Compound	Symmetry	System	Functional	Remark	Result	observed
CaNb2O6	Pbcn, orthorhombic	-	perturbation theory (r2SCAN)	-	electronic contribution to the dielectric constant as entered in AMSET 4.4	-
LuSbO4	P21/c	-	DFT-r2SCAN	-	enthalpy of formation -2.60 eV per atom	-
HgCd2S3	Cc, monoclinic	-	AMSET without the carriers' screening of phonons (r2SCAN's bands fitted to HSE06's, with spin-orbit coupling)	-	μ_h (AMSET, 300 K) 16 cm² V⁻¹ s⁻¹; maximum p-type power factor at room temperature from AMSET 9.2 μW/(cm K²); S (AMSET, p = 10¹⁹ cm⁻³, T = 300 K) 383 uV/K; maximum p-type thermoelectric figure of merit at room temperature (assumed κ_L) 0.22; AMSET hole mobility along the second-best axis at room temperature 15 cm² V⁻¹ s⁻¹; 1/τ_POP (holes, pure crystal, 300 K) 126.1 per ps	-
InPO4·H2O	P-1, triclinic	-	the Bethe-Salpeter equation for an X-ray absorption spectrum (on r2SCAN's bands)	at one of O's 5 sites	Bethe–Salpeter O 1s photoabsorption cross section at the lowest-energy peak 2.58 Mb	-
Tm4HgS2	Cmcm, orthorhombic	-	DFT-r2SCAN	-	enthalpy of formation -1.50 eV per atom	-
Ta6S	P-1	-	DFT-r2SCAN	-	enthalpy of formation -0.32 eV per atom	-
ZrSnTe	P4/nmm, tetragonal	-	r2SCAN, from the Fermi surface	-	⟨ω_p⟩ 2.19 eV	-
CuPtF6	P-1, triclinic	temperature: 300	Boltzmann equation in the hybrid HSE06	without scattering by spins	average κ_L at room temperature (HSE06, BTE) 2.85 W m-1 K-1; κ_L along the lowest-κ_L direction (HSE06, 300 K) 1.95 W m-1 K-1; ratio of the largest to the smallest principal lattice thermal conductivity at room temperature calculated with the HSE06 hybrid functional 1.85	-
ScHf2Al3C5	P63/mmc	no spin	DFT-r2SCAN	-	enthalpy of formation -0.64 eV per atom	-
farringtonite-type Co3(PO4)2	P2_1/c, monoclinic	-	r2SCAN+U	-	max. atomic moment 2.65 μB; saturation magnetic polarisation J_s 0.00 T; ferromagnetic stabilization energy relative to the lowest competing magnetic order -6 meV per magnetic atom	ordered moment 3.49 μB (single crystal, for Co, 4.2 K, single-crystal neutron diffraction)
Mg2Ga	P-62c	-	r2SCAN, with independent particles	-	extinction coefficient κ of the film at a wavelength of 365 nm 3.97; index of refraction of the film at 365 nm 1.00	-
In2SbP	I-42d, tetragonal	-	r2SCAN's bands fitted to HSE06's (with spin-orbit coupling)	-	E_g used (HSE06+SOC) 0.60 eV	-
BiCd4O(BO3)3	Cm, monoclinic	-	DFT-HSE06	-	calculated minimum vertical gap between the valence and conduction bands 4.20 eV	-
Ti6In2O	C2/m, monoclinic	-	DFT-r2SCAN	-	magnetic moment 0.00 μB per atom	-
PrPd2Au4	I4/mmm, tetragonal	-	DFT-r2SCAN	-	smallest principal plasma frequency 3.43 eV; largest principal value of the plasma frequency tensor 4.90 eV; plasma frequency along the a axis 4.90 eV; plasma frequency along the b axis 4.90 eV; intraband plasma frequency for c-axis polarisation 3.43 eV; rms group velocity of electrons at the Fermi energy 6.23 10⁵ m/s	-
Sr3PtZn3	C2/m, monoclinic	-	DFT-r2SCAN	-	cell volume per atom 27.2 A^3/atom	-